Calculations on NdFeTe₃ [Pmc2₁, #26] with r2SCAN+rVV10 (remark: 4f levels left out) yield a calculated bandgap energy of 0.00 eV.
Calculations on Zn₂GeO₃ [Fm3̄c, #226] with r2SCAN yield a calculated bandgap energy of 2.10 eV.
With r2SCAN+rVV10, we obtain for Bi₂IrSe₅ [P1̄, #2] (remark: without spin-orbit coupling) a calculated bandgap energy of 0.20 eV.
With r2SCAN+U, we obtain for Sr2CoRuO6 [C2/m] a calculated bandgap energy of 0.68 eV.
With r2SCAN+rVV10, we obtain for Cu₉Ge₇Mo₄Te₂₀ [P1̄, #2] (no spin) a calculated bandgap energy of 0.00 eV.
With r2SCAN+rVV10, we obtain for WMo2O7 [P21/c] a calculated bandgap energy of 0.00 eV.
With r2SCAN+rVV10, we obtain for PtHf₂S₅ [P1, #1] a calculated bandgap energy of 0.00 eV.
Calculations on nickel(II) phosphate [R3̄m, #166] with r2SCANh yield a calculated bandgap energy of 4.21 eV. When Ni3(PO4)2 (P21/c) is measured, the band gap is 4.74 eV (powder, diffuse reflectance).
With r2SCAN, we obtain for CaGeO₂(O₂) [P2/c, #13] a calculated bandgap energy of 4.08 eV.
Calculations on RbLiCl₂ [C2/c, #15] with PBE0 yield a calculated bandgap energy of 6.93 eV.
Calculations on NaNbO3 [P-1] with r2SCAN yield a calculated bandgap energy of 4.16 eV. Experimentally, NaNbO3 (Pbcm) has a band gap of 3.28 eV (approximate).
With r2SCAN+U+rVV10, we obtain for Bi₂CoSnO₆ [P2₁/c, #14] a calculated bandgap energy of 3.10 eV.